In experiments on H2CdO2 (P-3m1), the band gap is 4.45 eV (nanostructure, 40 nm, optical absorption). According to PBE+D3(BJ), brucite-type H2CdO2 ((0001) plane strained biaxially by +1%) has a calculated band gap of 1.7 eV. According to DFT (PBEsol), rhombohedral NaNCO in R3m has a calculated band gap of 4.4 eV. According to HSE06@PBE, MgHgS2 in P-4m2 (+1% biaxial strain in the (001) plane) has a calculated band gap of 2.1 eV. In the lab, SrS (Fm-3m) at ambient pressure shows a band gap of 4.1 eV. According to HSE06@PBE, rock-salt SrS in Fm-3m (at 4 GPa) has a calculated band gap of 3.3 eV.